Calculated properties

Formula & Space group & Theory & Volume [Å³/atom] & experiment \\
\hline
colquiriite-type LiCaVF$_{6}$ & - & DFT-HSE06 & 12.6 & - \\
LiCuO & I4/mmm & DFT-r2SCAN & 11.2 & volume 11.50 Å³/atom (diffraction) \\
Sr$_{2}$Ca(PO$_{4}$)$_{2}$ & R-3m & DFT-r2SCAN & 12.4 & - \\
BaNi$_{12}$Si$_{6}$ & R-3m & DFT-r2SCAN & 13.2 & - \\
AlTa$_{3}$O$_{9}$ & C2/c & DFT-r2SCAN & 13.7 & - \\
Fe$_{3}$Co$_{4}$Ga & P4/mmm & DFT-r2SCAN & 11.4 & - \\
Ruddlesden-Popper K$_{3}$Co$_{2}$F$_{7}$ & - & DFT-r2SCAN & 14.5 & - \\
Mn2Fe21B6 & Fm-3m & DFT-r2SCAN & 10.5 & - \\
Pt2Si3 & P63/mmc & DFT-r2SCAN & 15.9 & - \\
InV$_{4}$Te$_{8}$ & C2/m & r2SCAN+rVV10 & 27.0 & - \\
AcFeO$_{3}$ & Pm-3m & r2SCAN+U & 12.6 & - \\
Li3Pd4Bi & I4/mmm & DFT-r2SCAN & 14.9 & - \\
MnFeB & C2/m & DFT-r2SCAN & 9.4 & - \\
GaRuO$_{4}$ & P2/c & DFT-r2SCAN & 10.2 & - \\
HfAg & P4/nmm & optB86b-vdW & 19.1 & - \\
Cr$_{2}$F$_{5}$ (chromium(II,III) fluoride) & C2/c & DFT-r2SCAN & 12.7 & volume 12.85 Å³/atom (diffraction) \\
Fe$_{2}$P$_{2}$O$_{7}$ (ferrous pyrophosphate) & P2$_{1}$/c & DFT-HSE06 & 11.3 & volume 10.37 Å³/atom (296 K, diffraction) \\
Co$_{2}$FeO$_{4}$ (iron cobaltite) & Imma & DFT-r2SCAN & 9.9 & - \\
BaCoSiO$_{4}$ (barium cobalt orthosilicate) & P6$_{3}$ & r2SCAN+U+rVV10 & 14.7 & - \\
LiFeBO$_{3}$ & C2/c & r2SCAN+U & 10.6 & LiFeBO3 (P21/c): volume 9.70 Å³/atom (293 K, diffraction) \\
Mn2GaGe & I4mm & DFT-r2SCAN & 15.7 & - \\
Ba$_{2}$CuGeSi$_{2}$ & Fmmm & DFT-r2SCAN & 25.7 & - \\
AlSnO$_{3}$ & P-31m & DFT-r2SCAN & 13.8 & - \\
CsCuO2 & Cmcm & r2SCAN+U & 21.9 & volume 21.59 Å³/atom (diffraction) \\
Ca$_{2}$H$_{3}$Cl & P-3m1 & DFT-r2SCAN & 14.0 & - \\
Ho$_{5}$Ni$_{2}$Bi & I4/mcm & DFT-r2SCAN & 24.2 & - \\
In$_{2}$Cr$_{3}$O$_{8}$ & C2/m & DFT-HSE06 & 11.1 & - \\
Li$_{2}$S$_{2}$O$_{7}$ & Pnma & DFT-r2SCAN & 11.9 & - \\
Pr$_{3}$Ge$_{2}$Si$_{2}$ & Immm & DFT-r2SCAN & 23.7 & - \\
Zr$_{2}$Zn$_{2}$Al & Cmmm & DFT-r2SCAN & 17.8 & - \\
LiPt7 & Fm-3m & DFT-r2SCAN & 14.8 & volume 14.41 Å³/atom (diffraction) \\
V$_{5}$S$_{8}$ (pentavanadium octasulfide) & C2/m & DFT-r2SCAN & 17.4 & - \\